First-principles data

D-type Er2S3; r2SCAN+rVV10; cell length a: 10.045 Å; lattice constant b: 3.954 Å; c-axis lattice parameter: 17.404 Å; β: 98.66 deg
tetragonal CuBaTeF (space group P4/nmm); r2SCAN+D4; theoretical bandgap energy: 1.22 eV [lab value: band gap 2.3 eV]